At the optB86b-vdW level, PdAgAuIn [P3m1] shows a density of states within about 0.2 eV of the Fermi energy of 0.340 states/eV per atom and an average electron speed at the Fermi level of 8.867 10⁵ m/s. At the PET-OMat-S (machine-learned potential) level, Al₃Pt₃BC [Amm2] shows a lowest optical-branch frequency at the BZ center (negative for an imaginary mode) of 13.79 1/cm. At the HSE06@PBE level, ordered Al₀.₇₅In₀.₂₅N [Cm] (uniaxial strain ∥ [010]: +1.5%, transverse dimensions constant) shows a computed band gap Eg of 3.49 eV. When ScN (Fm-3m) is measured, the volume is 11.39 Å³/atom (diffraction). At the DFT (PBEsol) level, h-ScN [P63/mmc] shows a cell volume per atom of 13.1 Å³/atom. As measured, unstrained Pd0.5Co0.5 (alloy) has a band gap of 0 eV (metallic, no gap). At the DFT (PBE) level, intermetallic CoPd [P6̄m2] (same cell size and shape as CoFe) shows a computed band gap Eg of 0.00 eV. At the LAK level, V2Se2Te [R3m] shows a density of states within about 0.2 eV of the Fermi energy of 0.853 states/eV per atom, a spin polarization around the Fermi energy of 92.70 % and a largest atomic spin magnetic moment of 2.187 μ_B. Experiment gives LaB6 (Pm-3m) a volume of 10.26 Å³/atom (diffraction). At the r2SCAN+rVV10 level, lanthanum hexaboride [Pm3̄m] shows a cell volume per atom of 10.2 Å³/atom. According to DFT (PBEsol), PbSi2C2Sn [P3m1] has a crystallographic density Dx of 6.505 g/cc, an average nearest-neighbor distance of 2.100 Å, a cell parameter a of 3.245 Å, a cell length c of 11.37 Å and an average distance from the Pb site to its 3 nearest neighbors of 3.174 Å. According to PBE+D3(BJ), zinc germanium nitride [P6̄m2] (pressurized to 8 GPa) has a cell parameter a of 3.208 Å, a cell length c of 5.298 Å, a crystallographic density Dx of 5.839 g/cc, an average nearest-neighbor distance of 1.852 Å, a d_min(Zn–first shell) of 1.852 Å and a distance from Zn to its farthest first-shell neighbor of 1.852 Å. According to Stillinger-Weber (force field), ordered CdS₀.₅Se₀.₅ [P3m1] has a cell volume per atom of 26.2 Å³/atom. According to LDA+U, Sr2ZrTiO6 [P4mm] (remark: doubtful: it includes the strain energy of another functional's geometry) has a ΔE relative to P4/mmm of 5.63 meV/atom. According to DFT (PBEsol), intermetallic Li₂Ag₃ [I4/mmm] (under biaxial strain of +2.4% in the (001) plane) has an out-of-plane strain normal to (001) of -2.418 %. According to DFT (PBE), GeBiSb₃S₇ [P3m1] has a directionally averaged hole effective mass (harmonic mean) of 0.364 m0. According to PET-OMat-S (machine-learned potential), AlInNSb [P3m1] (uniaxially strained by -2% along [0001]) has a strain energy per atom of 3.055 meV/atom and a uniaxial stress (+ tensile, − compressive) of -2.179 GPa. At the PET-OMat-S (machine-learned potential) level, Pb₃ZrNb₂O₉ (lead zirconium niobium oxide) [P4/mmm] ((001)-plane biaxial strain: +2%, cell clamped out of plane) shows a strain energy per atom of 13.27 meV/atom and a mean biaxial stress (tension positive) of 7.104 GPa. At the PET-MAD-S 1.6 (machine-learned potential) level, ordered Sc₀.₅In₀.₅N [P3m1] shows an elastic constant C44 of 54.28 GPa, a Hill-averaged Poisson ratio of 0.341, a polycrystalline longitudinal sound velocity of 6.108 km/s, a polycrystalline transverse sound velocity of 3.002 km/s and a θD from elastic constants of 407.2 K. According to DFT (PBE), Mn₂LiN₂F₂ [Cm] (remark: not the ground state; doubtful) has a conduction-band effective mass of 3.39 m0. At the SevenNet-l3i5 (machine-learned potential) level, GeSi₂O₆ [C2] ((001)-plane biaxial strain: +3%, cell clamped out of plane) shows a strain energy per atom of 5.920 meV/atom and a mean biaxial stress (tension positive) of 2.201 GPa. According to r2SCAN+rVV10, manganese aluminum [Pm3̄m] (same cell size and shape as MnPt) (remark: doubtful) has a density of states within about 0.2 eV of the Fermi energy of 0.493 states/eV per atom, an average electron speed at the Fermi level of 5.385 10⁵ m/s and a spin polarization around the Fermi energy of -47.38 %. According to r2SCAN meta-GGA, KYPdO₃ (potassium yttrium palladium oxide) [Imm2] (remark: doubtful: it includes the strain energy of another functional's geometry) has an enthalpy of formation of -2.08 eV/atom. At the DFT-LDA level, intermetallic RuPt [P6̄m2] (pressurized to 8 GPa) shows a density of states within about 0.2 eV of the Fermi energy of 1.259 states/eV per atom and an average electron speed at the Fermi level of 3.901 10⁵ m/s. Experimentally, LaCo2As2 (I4/mmm) has a saturation moment per atom of 0.2 μB (single crystal, 2 K, magnetization against field). According to MS2, LaCo₂As₂ (lanthanum cobalt arsenide) [I4/mmm] has a magnetic moment per atom of 0.34 μ_B/atom. At the PBE0@PBE level, ordered Cd₀.₇₅Hg₀.₂₅S [P3m1] (uniaxially strained by +1% along [112̄0]) shows a computed band gap Eg of 2.15 eV. According to DFT-LDA, a 2D sheet of GeSSe (same cell size and shape as PtSSe) (remark: doubtful) has an electron affinity (EA) of 6.33 eV.